Computed values

According to r2SCAN-L, orthorhombic SiS2 in Ibam has an E_f of -0.70 eV per atom. Experiment gives it a formation enthalpy of -250.6 kJ/mol (298 K).

According to BLYP, c-Zr3N4 has an E_f of -1.43 eV per atom.

According to HSE06+D3, Ba2In2Se5 in Pbca has an E_f of -1.50 eV per atom.

At the vdW-DF-cx level, K2CuGa3Se6 in C2/c shows an E_f of -0.79 eV per atom.

According to vdW-DF3-opt2, USi3 in Pm-3m has an E_f of -0.37 eV per atom. Measurements on it find a formation enthalpy of -132.2 kJ/mol (direct-reaction calorimetry).

According to DFT (r2SCAN), helvine (Be3Mn4Si3O12S) has an E_f of -2.60 eV per atom.

According to revPBE, HfAg in P4/nmm has an E_f of -0.11 eV per atom.

According to DFT (r2SCAN), Ca4LaO(BO3)3 in Cm has an E_f of -3.22 eV per atom.

At the optB86b-vdW level, K2Mg(CO3)2 in R-3m shows an E_f of -2.05 eV per atom.

At the B3LYP level, CsCl-type ZrCo shows an E_f of -0.44 eV per atom. As measured, it has a formation enthalpy of -71.6 kJ/mol (298 K, direct synthesis calorimetry).

At the rev-vdW-DF2 level, demicheleite-(I) (BiSI) in Pnma shows an E_f of -0.45 eV per atom. In the lab, it shows a formation enthalpy of -116.3 kJ/mol, or -0.4018 eV/atom (powder, 298 K, decomposition pressure measurements).

According to hybrid DFT (HSE06), Ru2VGe in Fm-3m has an E_f of -0.70 eV per atom.

At the PBE0 level, CsCdAuS2 in Cmme shows an E_f of -0.84 eV per atom.

At the DFT (PBE) level, δ-YH2 shows an E_f of -0.71 eV per atom. Experimentally, it has a formation enthalpy of -219.6 kJ/mol, or -0.7587 eV/atom (quoted from Khatamian and Manchester's Y-H assessment).

According to HSEsol, Bi2Ge3O9 in P63/m has an E_f of -1.60 eV per atom.

At the SCAN level, K3Ta2AsS11 in Cc shows an E_f of -0.97 eV per atom.

According to revPBE, MoPt2-type VPt2 in Immm has an E_f of -0.55 eV per atom. In experiments on it, the formation enthalpy is -111.6 kJ/mol (direct synthesis calorimetry at 1473 K).

According to optB88-vdW, NaBO2 in R-3c has an E_f of -2.46 eV per atom. Measurements on NaBO2 (R-3c) find a formation enthalpy of -977 kJ/mol (298 K).

At the r2SCAN+rVV10 level, tetradymite-type Sb2Te2Se shows an E_f of -0.20 eV per atom.

According to PET-OMat (a learned potential that was trained on PBE), at its own relaxed structure and not DFT's, ReCl3 in R-3m has an E_f of -0.67 eV per atom. As measured, it has a formation enthalpy of -264 kJ/mol (298 K).

At the DFT (PBEsol) level, monoclinic ThC2 shows an E_f of -0.25 eV per atom. Measurements on it find a formation enthalpy of -117.2 kJ/mol, or -0.4049 eV/atom (monoclinic, 298 K).

According to LAK, L10 PtHg has an E_f of 0.25 eV per atom.

At the optB86b-vdW level, Re2Al in I4/mmm shows an E_f of -0.24 eV per atom.

At the rVV10 level, AlB2-type TiB2 in P6/mmm shows an E_f of -1.00 eV per atom. As measured, TiB2 (P6/mmm) has a formation enthalpy of -323.84 kJ/mol (AlB2 type, 298 K).

At the revPBE level, B20 RuGe shows an E_f of -0.25 eV per atom.

According to r2SCAN+rVV10, AlBr3 in P21/c has an E_f of -1.22 eV per atom. In experiments on AlBr3 (P21/c), the formation enthalpy is -527 kJ/mol, or -1.37 eV/atom (298 K).

According to optB86b-vdW, Bi7O5F11 in C2 has an E_f of -2.17 eV per atom.

According to optB86b-vdW, antifluorite Na2Se in Fm-3m has an E_f of -1.10 eV per atom. When it is measured, the formation enthalpy is -343.2 kJ/mol.

At the DFT (PBE) level, Mn4Nb2O9 in P-3c1 shows an E_f of -1.98 eV per atom.

According to DFT (PBEsol), ScAu in Pm-3m has an E_f of -0.83 eV per atom. Experiment gives it a formation enthalpy of -152 kJ/mol.

At the DFT (PBEsol) level, InAlP2 in I-42d shows an E_f of -0.39 eV per atom.

At the BLYP level, monoclinic B2S3 in P21/c (remark: it relaxed far from the starting structure) shows an E_f of -0.54 eV per atom. Experiment gives it a formation enthalpy of -60.3 kcal/mol (298.15 K, crystalline).